First-principles data

Calculations on CaMgAsCl (space group R-3m) (at 3 GPa) with HSE06+D3 yield a volume of 22.6 Å³/atom.
With PBEsol, we obtain for Al$_2$AsIn$_2$P$_2$Sb (space group P1) a hole mass (harmonic mean over directions) of 0.155 m_e, a shear modulus (Hill average) of 32.95 GPa, a Young's modulus (Hill average) of 84.56 GPa, a highest zone-centre vibration of the computed cell of 421.8 cm⁻¹, an energy of mixing from In4P2AsSb and Al4P2AsSb in the I-4 structure of -0.702 meV/atom and a Poisson's ratio (Hill average) of 0.283.
With rVV10, we obtain for galena (PbS) a highest zone-centre vibration of the computed cell of 117.9 cm⁻¹.
Calculations on Mo$_2$NiRu (space group Cmmm) with MACE-MPA-0 (machine-learned potential) yield an energy of formation of 0.04 eV/atom.
With r²SCAN, we obtain for Cd2GeSiAs4 (space group I-4) (at 3 GPa) a lattice constant a of 5.876 Å, a lattice constant c of 10.93 Å, a density of 5.503 g/cm³ and a mean distance to the nearest neighbour of 2.414 Å.
Calculations on B$_2$FeInO$_6$ (space group R-3) with r2SCAN+SOC (remark: not the ground state) yield a largest spin moment on one atom of 4.190 μB and a largest orbital moment on one atom, in size of 0.013 μB.
Calculations on GaGeInTe$_3$ (space group I4mm) ((100) plane strained biaxially by +2%) with LDA yield a volume of 26.8 Å³/atom.
Calculations on PS$_2$SeTeTl (space group P1) with r²SCAN yield an energy of formation of -0.18 eV/atom.
Calculations on C$_3$Si$_2$Ti (space group P3m1) (under 5 GPa) with PBEsol yield a volume of 10.9 Å³/atom.
Calculations on CdMg$_2$O$_4$Zn (space group R-3m) with HSE06 yield a calculated smallest direct gap of 3.415 eV.
Calculations on F$_6$PbZn (space group R-3) (ε_[1-100] = +3%, uniaxial) with HSE06 (remark: without LO-TO splitting) yield a top optical phonon of 584 cm-1.
With PBEsol, we obtain for Ba$_2$Ge$_2$RhRu (space group P-4m2) a density of states within about 0.2 eV of the Fermi level of 0.593 states/eV per atom.
With r²SCAN, we obtain for GeHf$_2$ (space group I4/mcm) a phonon-limited resistivity at 300 K of 22.9 μΩ cm. When it is measured, the resistivity is 40 μΩ cm (polycrystal, 293 K, four-probe).
With HSE12, we obtain for AlAuZr (space group F-43m) ((001) plane strained biaxially by +1%) a calculated smallest direct gap of 0.933 eV.
Calculations on F$_5$SrTi (space group C2/c) (under 6 GPa) with HSE06 yield a lowest optical phonon at the zone centre (negative if imaginary) of 58.53 cm⁻¹.
Calculations on GeMgP$_2$ (space group P-4m2) (ε_[100] = -0.5%, uniaxial) with HSE03 yield a calculated smallest direct gap of 0.893 eV, an energy relative to the unstrained cell of 0.207 meV/atom and a uniaxial stress, positive in tension of -0.589 GPa. In the lab, unstrained GeMgP2 (sphalerite, F-43m) shows a band gap of 2.0 eV.
With SCAN+rVV10, we obtain for AgIn$_3$La$_2$ (space group P3m1) a density of states within about 0.2 eV of the Fermi level of 0.153 states/eV per atom.
Calculations on CdSeTe$_4$Zn$_4$ (space group Imm2) with MACE-MPA-0 (machine-learned potential) (remark: without LO-TO splitting) yield a top optical phonon of 197 cm-1.
Calculations on AlB$_3$N$_4$ (space group Cm) (ε_[100] = -0.8%, uniaxial) with HSE06 yield a calculated smallest direct gap of 4.444 eV.
Calculations on MgSe$_2$Zn (space group R3m) ((0001) plane strained biaxially by -1.2%) with SevenNet-l3i5 (machine-learned potential) yield a volume of 25.0 Å³/atom.
Calculations on Y2C3N6 (space group C2/m) with HISS (remark: without LO-TO splitting) yield a top optical phonon of 2172 cm-1.
With HSE06, we obtain for F$_6$MgPb (space group R-3) a calculated band gap of 4.12 eV.
With PBEsol, we obtain for BrCsF$_6$ (space group R-3m) a calculated smallest direct gap of 4.003 eV.
Calculations on OSb$_2$Se$_2$ (space group Cmc2$_1$) with r²SCAN yield an energy of formation of -0.53 eV/atom.
With PET-MAD-S 1.6 (machine-learned potential), we obtain for BHg$_2$LiSe$_4$ (space group I-4) ((001) plane strained biaxially by +3%, remaining dimensions unchanged) a lowest optical phonon at the zone centre (negative if imaginary) of 34.49 cm⁻¹.
Calculations on wolframite-type InVO4 (space group P2/c) (+1.5% biaxial strain in the (100) plane, other dimensions held) with HSE12s yield a calculated band gap of 3.23 eV.
Calculations on Pt$_2$RuV (space group P4/mmm) with optB88-vdW (remark: doubtful: it includes the strain energy of another functional's geometry) yield an energy of formation of -0.37 eV/atom.
Calculations on CoPt$_8$ (space group I4/mmm) (under 15 GPa) with PET-OMat-S (machine-learned potential) (remark: without LO-TO splitting) yield a top optical phonon of 199 cm-1.
With HSE06, we obtain for CoFeO$_3$ (space group R3c) a volume of 9.2 Å³/atom.
Calculations on AgCd$_3$Pt$_6$ (space group Pm) with r²SCAN yield a bulk modulus of 184 GPa.
With LDA, we obtain for Ag$_3$Ni (space group I4/mmm) a density of states within about 0.2 eV of the Fermi level of 0.468 states/eV per atom and a mean Fermi velocity of 6.052 10⁵ m/s.
With r²SCAN, we obtain for α-PtTi ((001) plane strained biaxially by +1%) a longest distance from Ti to its first shell of neighbours of 3.019 Å and a strain normal to the (001) plane of -0.742 %.